Computed values

maricite-type AgMgVO<sub>4</sub> by HSE06 -> calculated energy band gap 3.89 eV
Mo3 O36 Re1 Sc17 [P1, no. 1] by r²SCAN -> theoretical density 4.70 g/cc, decomposition energy ΔE<sub>d</sub> (compound minus competing phases) 29 meV atom⁻¹, cohesive energy per atom 6.79 eV atom⁻¹
NiAs-type IrSn by r2SCAN, from the Fermi surface -> mean intraband plasma frequency 6.43 eV
monoclinic GeP [C2/m, no. 12] by r2SCAN+rVV10 -> calculated energy band gap 0.71 eV; vs experimental value: band gap 0.9 eV